Formula	Symmetry	Case	Method	Result	experimental value
Ga4PN3	P-43m	+1% biaxial strain in the (111) plane	DFT (PBEsol)	lattice constant a 4.765 Å; density 5.401 g/cm³; mean distance to the nearest neighbour 2.035 Å; shortest distance from Ga to its first shell of neighbours 2.007 Å; longest distance from Ga to its first shell of neighbours 2.226 Å; strain normal to the (111) plane -0.528 %	-
tetragonal ordered Ga<sub>0.8</sub>Al<sub>0.2</sub>N	#82	-	DFT (PBEsol)	lattice constant a 7.071 Å; lattice constant c 4.473 Å; density 5.583 g/cm³; mean distance to the nearest neighbour 1.918 Å	-
tetragonal CuGd<sub>2</sub>O<sub>4</sub>	#139	-1% uniaxial strain along [110]	DFT (PBEsol)	lattice constant a 3.844 Å; lattice constant c 11.81 Å; density 8.415 g/cm³; mean distance to the nearest neighbour 2.113 Å; shortest distance from Gd to its first shell of neighbours 2.257 Å; longest distance from Gd to its first shell of neighbours 2.257 Å	unstrained CuGd2O4 (I4/mmm): a = 3.892, c = 11.878 Å (diffraction)
Y2GeO5	C2/c	-	DFT (PBE)	lattice constant a 14.93 Å; lattice constant b 6.920 Å; lattice constant c 10.61 Å; density 4.706 g/cm³; mean distance to the nearest neighbour 1.933 Å; β of the conventional cell 121.7 °	b = 6.829 Å (300 K, powder XRD, on the paper's own axes); Y2GeO5 (phase not stated): density 4.83 g/cm³
gamma-GeTe	-	+1% biaxial strain in the (001) plane	r²SCAN+rVV10	lattice constant a 12.13 Å; lattice constant b 4.227 Å; lattice constant c 4.265 Å; density 6.083 g/cm³; mean distance to the nearest neighbour 2.829 Å; shortest distance from Te to its first shell of neighbours 2.829 Å	unstrained GeTe (R3m): density 6.19 g/cm³ (298 K)
cubic ZrPbO<sub>3</sub>	-	-	DFT (PBEsol)	lattice constant a 4.140 Å; density 8.105 g/cm³; mean distance to the nearest neighbour 2.242 Å	a = 4.161 Å (cubic perovskite, 520 K), density 7.9826 g/cm³ (cubic perovskite, 520 K, X-ray density from lattice constant)
Si2N2O	Cmc21	-1.2% uniaxial strain along [100]	DFT-LDA	lattice constant a 8.780 Å; lattice constant b 5.515 Å; lattice constant c 4.851 Å; density 2.833 g/cm³; mean distance to the nearest neighbour 1.659 Å; shortest distance from Si to its first shell of neighbours 1.621 Å	Si2N2O (Cmc21): a = 8.871, b = 5.491, c = 4.85 Å (diffraction, on the paper's own axes); unstrained Si2N2O (sinoite, Cmc21): density 2.84 g/cm³ (calculated density)
trigonal ZnBeO<sub>2</sub>	#156	-0.75% biaxial strain in the (0001) plane	DFT (PBE)	lattice constant a 2.949 Å; lattice constant c 5.032 Å; density 4.661 g/cm³; mean distance to the nearest neighbour 1.729 Å; shortest distance from Be to its first shell of neighbours 1.594 Å; longest distance from Be to its first shell of neighbours 1.784 Å	-
rhombohedral Sn<sub>2</sub>CdZnO<sub>6</sub>	#146	-	DFT (PBEsol)	lattice constant a 5.415 Å; lattice constant c 14.42 Å; density 6.956 g/cm³; mean distance to the nearest neighbour 2.065 Å	-
orthorhombic CuCo<sub>2</sub>Ru	#44	-3% uniaxial strain along [010]	DFT (PBEsol)	lattice constant a 2.571 Å; lattice constant b 7.896 Å; lattice constant c 4.439 Å; density 10.41 g/cm³; mean distance to the nearest neighbour 2.466 Å; shortest distance from Co to its first shell of neighbours 2.465 Å	-
orthorhombic Ge<sub>2</sub>ZrTiO<sub>6</sub>	#25	-	DFT (PBEsol)	lattice constant a 3.862 Å; lattice constant b 7.657 Å; lattice constant c 4.419 Å; density 4.833 g/cm³; mean distance to the nearest neighbour 1.948 Å	-
MgCrAs	Pnma	-	DFT (PBE)	lattice constant a 6.931 Å; lattice constant b 3.982 Å; lattice constant c 7.500 Å	-
orthorhombic ordered PtGe<sub>0.5</sub>Si<sub>0.5</sub>	#26	+1.5% biaxial strain in the (001) plane	DFT (r2SCAN)	lattice constant a 3.716 Å; lattice constant b 6.142 Å; lattice constant c 5.613 Å; density 12.72 g/cm³; mean distance to the nearest neighbour 2.432 Å; shortest distance from Pt to its first shell of neighbours 2.383 Å	-
trigonal MoTiS<sub>2</sub>Te<sub>2</sub>	#156	-	r²SCAN+D3(BJ)	lattice constant a 3.433 Å; lattice constant c 13.03 Å; density 5.785 g/cm³; mean distance to the nearest neighbour 2.530 Å	-
rhombohedral OsLiO<sub>3</sub>	#167	-	DFT (r2SCAN)	lattice constant a 5.091 Å; lattice constant c 13.06 Å; density 8.334 g/cm³; mean distance to the nearest neighbour 1.909 Å; shortest distance from Li to its first shell of neighbours 1.901 Å; longest distance from Li to its first shell of neighbours 1.901 Å	a = 5.07, c = 13.224 Å (centrosymmetric R-3c, 300 K, neutron diffraction)
rhombohedral Co<sub>3</sub>RuSi<sub>8</sub>	#166	at 8 GPa	DFT (r2SCAN)	lattice constant a 3.707 Å; lattice constant c 38.08 Å; density 5.525 g/cm³; mean distance to the nearest neighbour 2.263 Å; shortest distance from Si to its first shell of neighbours 2.209 Å; longest distance from Si to its first shell of neighbours 2.655 Å	-
trigonal ordered Ga<sub>0.625</sub>Al<sub>0.375</sub>N	#156	-	DFT (r2SCAN)	lattice constant a 3.153 Å; lattice constant c 20.46 Å; density 5.104 g/cm³; mean distance to the nearest neighbour 1.914 Å	-
monoclinic HfSnSiO<sub>6</sub>	#3	-1% biaxial strain in the (001) plane	DFT (PBE)	lattice constant a 5.578 Å; lattice constant b 6.292 Å; lattice constant c 5.786 Å; density 3.844 g/cm³; mean distance to the nearest neighbour 1.768 Å; shortest distance from Hf to its first shell of neighbours 1.937 Å	-
WNbS<sub>2</sub>Se<sub>2</sub>	-	two-dimensional structure, -0.5% uniaxial strain along a shortest lattice vector	DFT (PBEsol)	lattice constant a 3.278 Å; lattice constant b 5.724 Å; mean distance to the nearest neighbour 2.451 Å; height between the outermost atoms 3.253 Å; shortest distance from W to its first shell of neighbours 2.397 Å; longest distance from W to its first shell of neighbours 2.539 Å	-
trigonal ordered Ta<sub>0.5</sub>Nb<sub>0.5</sub>N	#150	+1.5% uniaxial strain along [1-100]	DFT (PBEsol)	lattice constant a 5.238 Å; lattice constant c 5.776 Å; density 11.07 g/cm³; mean distance to the nearest neighbour 2.077 Å; shortest distance from Nb to its first shell of neighbours 2.039 Å; longest distance from Nb to its first shell of neighbours 2.169 Å	-
trigonal PdCo	#156	-	DFT (PBE)	lattice constant a 2.691 Å; lattice constant c 12.81 Å; density 10.26 g/cm³; mean distance to the nearest neighbour 2.560 Å; shortest distance from Pd to another atom 2.614 Å	-
vacancy-ordered double perovskite SnCs<sub>2</sub>Cl<sub>6</sub>	#225	at 1 GPa	DFT (r2SCAN)	lattice constant a 10.25 Å; density 3.686 g/cm³; mean distance to the nearest neighbour 2.710 Å; shortest distance from Sn to its first shell of neighbours 2.449 Å; longest distance from Sn to its first shell of neighbours 2.449 Å; change in volume -6.581 %	SnCs2Cl6 (K2PtCl6 type (J1_1), Fm-3m) at ambient pressure: a = 10.37 Å
monoclinic SnTiSe<sub>4</sub>	#10	-1% biaxial strain in the (100) plane	r²SCAN+D3(BJ)	lattice constant a 6.105 Å; lattice constant b 3.645 Å; lattice constant c 6.486 Å; density 5.551 g/cm³; mean distance to the nearest neighbour 2.594 Å; shortest distance from Sn to its first shell of neighbours 2.672 Å	-
BaSrCoNiO5	Pmmm	at 6 GPa	DFT (PBE)	lattice constant a 3.715 Å; lattice constant b 5.482 Å; lattice constant c 5.511 Å; density 6.252 g/cm³; mean distance to the nearest neighbour 2.040 Å; shortest distance from Ba to its first shell of neighbours 2.727 Å	-